Simulation summary

r2SCAN gives ScY2N3 (space group Immm) a mean surface energy of the equilibrium shape of 1.13 J/m², a share of the equilibrium shape on its main form of face of 67 %, a flatness of the equilibrium shape of 1.002, an elongation of the equilibrium shape of 1.01, a sphericity of the equilibrium shape of 0.81 and a formation energy of a 5 nm particle of -1.832 eV per atom.
r2SCAN gives Sm8Pd7ZnSb16 (space group I-4m2) an energy of formation of -0.90 eV/atom.
r2SCAN gives ScMg6LiO8 (space group P4/mmm) a density of 3.59 g/cm³, an energy above competing phases of 23 meV/atom and a cohesive energy of 5.43 eV/atom.
r2SCAN predicts that BiPd6Sc (space group Fm-3m) has a density of 11.29 g/cm³, a cohesive energy of 4.38 eV/atom and a states at Fermi level of 0.30 per eV per atom.
PET-MAD, on structures that it relaxed and DFT didn't predicts that Ir5Fe3(221) (space group Cmmm) (remark: on (221), next to Fe) has a barrier to splitting adsorbed H2 by a learned potential, which relaxed the structures of 0.03 eV and a transition-state energy for splitting H2 by a learned potential, which relaxed the structures of -0.62 eV.
As measured, CoAs (Cmcm) has a volume of 13.43 Å³/atom (diffraction). r2SCAN predicts that CoAs (space group P63/mmc) has a volume of 13.5 Å³/atom.
r2SCAN gives cubic double perovskite NbAlSr2O6 a shear modulus of 117 GPa and a Young's modulus of 290 GPa.
As measured, PdS (P42/m) has a formation enthalpy of -75 kJ/mol, or -0.389 eV/atom. r2SCAN gives vysotskite (PdS) an energy of formation of -0.47 eV/atom.
r2SCAN gives CdC5N4H5Cl3 (space group P2_1/c) an electronic permittivity by r2SCAN of 3.26.
r2SCAN predicts that Ga3Zn9Mo2 (space group P-3m1) has a mean energy of a set of vacancies of 1.11 eV.
r²SCAN, against HSE06's band edges predicts that Bi replacing Se (Bi_Se) in wurtzite ZnSe (space group P6_3mc) has a defect's donor level, below the conduction-band bottom of 1.83 eV, a defect's acceptor level, above the valence-band top of 1.24 eV and a defect's deepest level, from the nearer band edge of 1.22 eV.
In experiments on LiAsSe2 (Cc), the band gap is 1.06 eV (powder) and the optical gap is 1.06 eV (at an unstated temperature). HSE06 gives LiAsSe2 (space group Cc) a calculated least direct gap of 1.35 eV and a calculated band gap with spin-orbit coupling of 1.22 eV.
HSE06 gives Co7Ge8NbTe8 (space group P1) a calculated band gap of 0.66 eV.
r2SCAN gives FeSi-type OsSi (space group P213) an electronic permittivity by r2SCAN of 20.93.
r2SCAN gives Zr3As(110) (space group P4_2/n) a work function of 3.15 eV.
the Bethe-Salpeter equation (on r²SCAN's bands) gives wolframite TaInO4 (gap: HSE06) a binding energy of the lowest singlet exciton by the Bethe-Salpeter equation of 0.748 eV, a height of the first bright exciton above the lowest singlet of 106 meV, a separation of the lowest singlet from the first that isn't dark of 106 meV, a total oscillator strength of the first bright exciton of 0.14 per nm³, a best-polarised oscillator strength of the first bright exciton of 0.4 per nm³ and a height of the lowest singlet exciton above the lowest triplet of 119.9 meV.
the study of a defect (r²SCAN+rVV10, against HSE06's band edges) gives interstitial Ge (Ge_i) in monoclinic GeP a defect's formation energy in mid-gap, under the growth that favours it of 1.84 eV and an interstitial's formation energy in mid-gap, from its element of 1.84 eV.
r²SCAN, with the LDA for the positron predicts that Er3Cu4Ge4 (space group Immm) has a positron lifetime in the perfect crystal of 145 ps.
r2SCAN predicts that MoTi5N6 (space group P6_3/mmc) has a density of 6.07 g/cm³, an energy above competing phases of 60 meV/atom, a cohesive energy of 6.46 eV/atom and a states at Fermi level of 0.48 per eV per atom.
RPBE predicts that the (100) surface of B20 MnSi (space group P213) (slab: large) has an adsorption energy of C by RPBE of 2.48 eV, an adsorption energy of O by RPBE of -0.44 eV and an adsorption energy of C less that of O by RPBE of 2.92 eV.
r²SCAN+rVV10 gives Mo2BiAgO8 (space group C2/m) a net moment of 0.00 μB/atom.
r2SCAN predicts that the (111) surface of Cu4TiTe4 (space group P-43m) (remark: may be polar) has a surface energy of 0.39 J/m2.
r²SCAN+rVV10 gives AlSiCN(10-10) (space group P3m1) (remark: may be polar) a surface energy of 3.00 J/m2.
r2SCAN predicts that CoThBC(112) (space group P4/nmm) (no spin) has a surface energy of 1.76 J/m2.